compound  space group  case  theory  result  lab value
Ru3S5F2  #14  -  r2SCAN+rVV10  formation energy -0.98 eV/atom  -
InAl3S6  #144  -  derived from the RPA on formation and cohesion (on r2SCAN's orbitals)  formation energy per S atom by the RPA -1.96 eV  -
Ba3V4Ag3  #63  -  DFT-r2SCAN  formation energy 0.06 eV/atom  -
MoAgSi2  P4/nmm  -  DFT-r2SCAN  volume 14.4 Å³/atom  -
ZnWO3  #12  -  r2SCAN+U, by a search for non-collinear orders  net moment with spins free to turn 0.00 μB per formula unit  -
RuO3  P21/c  -  r2SCAN+rVV10  volume 10.8 Å³/atom  -
LuScVFe3  P63mc  (0001) surface  DFT-r2SCAN  surface energy 2.01 J/m2  -
CdZn2S3  #9  -  DFT-r2SCAN  density 4.40 g/cm³; energy above competing phases 10 meV/atom; cohesive energy 3.06 eV/atom  -
FrRbRaSrBi2  #26  -  DFT-r2SCAN  shear modulus 8 GPa; Young's modulus 21 GPa  -
Li13Mn4(PO4)3P4  I-42m  -  DFT-HSE06  formation energy -1.89 eV/atom  -
CuVO4  #11  -  r2SCAN+U  largest atomic moment 0.99 μB; magnetisation 0.00 T; lead of parallel spins over the best other order -3.7 meV per magnetic atom  -
Ru3Pt3Ga  P3m1  -  DFT-r2SCAN  formation energy -0.22 eV/atom  -
Ga5Ge2  #65  -  DFT-r2SCAN  volume 19.6 Å³/atom  -
Ag2Hg2GeO5  #5  spin-paired calculation  r2SCAN+rVV10  calculated band gap 0.28 eV  -
FeScSb2O6  #14  -  r2SCAN+U+rVV10  calculated band gap 2.18 eV  -
MgZr2O2N2  F-43m  (100) surface  DFT-r2SCAN  ionization potential 4.38 eV  -
NaCaBiO4  P4122  -  DFT-HSE06  volume 15.4 Å³/atom  -
Ba2SrIrO6  #12  -  DFT-r2SCAN  volume 15.7 Å³/atom  Ba2SrIrO6 (R-3m): volume 15.63 Å³/atom (298 K, diffraction)
NaYV2O6  #31  double counting: following, bands: r2scan, kelvin: 600  r2SCAN+DMFT at 600 K  magnetic ions' share of the states at the poorer edge of the gap by DMFT, taken as 0 if there is no gap or a wide band sets it 0.00 %  -
BiCo2GaO5  Cmcm  -  HSE06+D3  volume 10.8 Å³/atom  -
Ti4VTe4  I4/m  (110) surface  r2SCAN+rVV10  surface energy 0.48 J/m2  -
Fe3Ni  Pm-3n  double counting: fixed, bands: pbesol, kelvin: 600  PBEsol+DMFT at 600 K with a fixed double counting  magnetic ions' share of the states at the poorer edge of the gap by DMFT, taken as 0 if there is no gap or a wide band sets it 0.00 %; mean lasting moment of the Fe atoms by DMFT 1.97 μB  -
BaBi2O5  Cmcm  -  DFT-r2SCAN  bulk modulus 99 GPa  -
ReCo2B  #63  -  a learned potential, on a structure that the potential relaxed and DFT didn't  volume by a learned potential, on a structure that it relaxed and DFT didn't 9.96 Å³ per atom; formation energy by a learned potential, on a structure that it relaxed and DFT didn't -0.149 eV per atom; energy above rivals by a learned potential, on a structure that it relaxed and DFT didn't 39 meV per atom  -